According to r2SCAN, CaIrIn in Pnma has an average volume per atom of 21.8 Å^3/atom. At the r²SCAN+U level, MnCr5O16 in P21/c shows an average volume per atom of 13.7 Å^3/atom. According to r2SCAN, YCoC2 in Amm2 has an average volume per atom of 11.9 Å^3/atom. According to r2SCAN, Mn3Mo2F12 in R-3 has an average volume per atom of 13.5 Å^3/atom. At the r2SCAN level, Rb2AgF5 in P4/mmm shows an average volume per atom of 19.9 Å^3/atom. In the lab, BaI2 (Pnma) shows a volume of 42.18 Å³/atom (diffraction). At the rev-vdW-DF2 level, barium iodide in P-3m1 shows an average volume per atom of 50.8 Å^3/atom. At the PBE level, CaPt3B in P4mm shows an average volume per atom of 16.0 Å^3/atom. In the lab, MgMoO4 (C2/m) shows a volume of 13.23 Å³/atom (293 K, diffraction). According to PBE, magnesium molybdate in F-43m has an average volume per atom of 26.5 Å^3/atom. According to r2SCAN, ScW2Re3B4 in Pmmm has an average volume per atom of 11.4 Å^3/atom. As measured, TiNi (P21/m) has a volume of 13.73 Å³/atom (diffraction). At the r2SCAN level, nickel titanium in P31m shows an average volume per atom of 13.3 Å^3/atom. According to r²SCAN+rVV10, KNiBr3 in Pnma has an average volume per atom of 25.7 Å^3/atom. As measured, TiCr2 (P63/mmc) has a volume of 14.05 Å³/atom (diffraction). According to r2SCAN, C36 TiCr2 has an average volume per atom of 13.2 Å^3/atom. According to PBEsol, Ag3Au5S4 in R-3m has an average volume per atom of 24.3 Å^3/atom. At the r2SCAN level, CsCuNpSe2S in Cmcm shows an average volume per atom of 28.3 Å^3/atom. At the r²SCAN+rVV10 level, Tl4TeO5 in P2_1 shows an average volume per atom of 18.6 Å^3/atom. At the r²SCAN+U level, NaLaVO4 in I4mm shows an average volume per atom of 12.7 Å^3/atom.